Calculated properties

Ga1 In1 N3 Sc1 in Imm2 by WC → hole mass (harmonic mean over directions) 0.818 m_e
Gd2 Li1 Si3 in P6/mmm by PBE+U → energy of formation -0.60 eV/atom
Co1 K1 O2 Tl1 in C2/c by PBE+U → largest spin moment on one atom 2.610 μB
HfGeO4 in Cmmm by PBE → volume 11.4 Å³/atom; vs lab value: HfGeO4 (I41/a): volume 10.34 Å³/atom (diffraction)
Co1 Fe1 Ni1 Pt1 in Pm by PBEsol → calculated band gap 0.00 eV
Bi1 Ga1 in P6₃/mmc by PBE → density of states within about 0.2 eV of the Fermi level 0.601 states/eV per atom
Mg3 S2 Se2 Zn1 in I4/mmm, under uniaxial strain of +0.75% in the [100] direction by MACE-MPA-0 (machine-learned potential) → volume 19.1 Å³/atom
Al2 O3 in Pnnm by PBEsol → calculated band gap 3.30 eV; vs lab value: Al2 O3 (phase not stated): band gap 8.7 eV
Bi2 Ge1 Te4 in R-3m, -2% isotropic strain within the (0001) plane by GFN1-xTB (tight binding) → energy relative to the unstrained cell 4.366 meV/atom, mean in-plane stress, positive in tension -1.240 GPa
Al1 As4 Ga3 in I-42m, under uniaxial strain of +3% in the [100] direction, other dimensions fixed by GFN1-xTB (tight binding) (remark: without LO-TO splitting) → top optical phonon 304 cm-1
In1 O3 Sc1 in C2/m, at 10 GPa by PBEsol → volume 11.9 Å³/atom
Pb3Mn2Si4O14 in P321 by PBE+U → volume 13.1 Å³/atom
Ba1 Sb2 Ti1 in I4/mmm by PBEsol → volume 30.6 Å³/atom
BaLa3Sb3S in P-6m2 by PW91 → calculated band gap 0.56 eV
O2 Sr1 in I4₁/amd by PBEsol (remark: doubtful) → density of states within about 0.4 eV of the Fermi level 0.448 states/eV per atom
VO₂(B), under uniaxial strain of -3% in the [100] direction, other dimensions fixed by vdW-DF-cx → net moment 0.33 μB/atom
CaTl2Si2 in P4mm by PET-OMat-S (machine-learned potential) → elastic constant C44 24.46 GPa, Poisson's ratio (Hill average) 0.275, longitudinal speed of sound in a polycrystal 3.380 km/s, transverse speed of sound in a polycrystal 1.882 km/s, elastic Debye temperature 200.0 K
Sn3SiO8 in R-3, +1% biaxial strain in the (0001) plane by HSE06@PBE → calculated smallest direct gap 2.870 eV
Cd5 Hg2 Se1 Te6 in Imm2 by r²SCAN+D4 (remark: doubtful: it includes the strain energy of another functional's geometry) → energy of formation -0.46 eV/atom
Ga4 S3 Se1 in Pm by PBEsol → volume 22.8 Å³/atom
Pb2HgSe3 in P-3m1 by PET-MAD-S 1.6 (machine-learned potential) (remark: doubtful: the cell is unstable against strain in DFT) → elastic constant C11 56.25 GPa, elastic constant C12 62.05 GPa, elastic constant C13 41.22 GPa, elastic constant C33 73.59 GPa, elastic constant C44 -7.78 GPa
Al1 Ga1 N2 in P3m1 by PBEsol → calculated band gap 2.73 eV
N3 Nb1 Ti1 V1 in Imm2, +1.5% isotropic strain within the (100) plane by LDA → density of states within about 0.2 eV of the Fermi level 0.555 states/eV per atom, energy relative to the unstrained cell 8.192 meV/atom, mean in-plane stress, positive in tension 9.442 GPa
D022 TaAl₃, under uniaxial strain of +2% in the [110] direction by EAM (force field) → energy relative to the unstrained cell 2.463 meV/atom, uniaxial stress, positive in tension 2.172 GPa
Al1 Au1 in Fd-3m by PBEsol → volume 16.8 Å³/atom
3R-AgCrO₂ by rSCAN → largest spin moment on one atom 2.882 μB
C2 Nb1 Ta1 in R-3m by PBE → energy of formation -0.64 eV/atom
Ge3 N16 Si6 Sn3 in P1, -0.75% isotropic strain within the (010) plane by LDA → calculated band gap 2.66 eV
Hf1 Nb2 O9 Pb3 in Cmmm, -0.5% isotropic strain within the (001) plane by PBEsol → density of states within about 0.4 eV of the Fermi level 0.312 states/eV per atom, energy relative to the unstrained cell 0.898 meV/atom, mean in-plane stress, positive in tension -1.986 GPa
Mg3 O8 Zn5 in Pm, Pm atomic arrangement with 42% mixed pairs by rigid-ion Morse (force field) → energy relative to the Pm order with 46% unlike pairs -0.373 meV/atom
β-InSe in P6₃/mmc, -3% isotropic strain within the (0001) plane by PBE+D3(BJ) → lowest optical phonon at the zone centre (negative if imaginary) 19.44 cm⁻¹
Ag4 Cl1 I3 in P3m1, +3% shear deformation between [1-100] and [0001] by PBE+D3(BJ) → mean distance to the nearest neighbour 2.777 Å, shortest distance from I to its first shell of neighbours 2.809 Å, longest distance from I to its first shell of neighbours 2.943 Å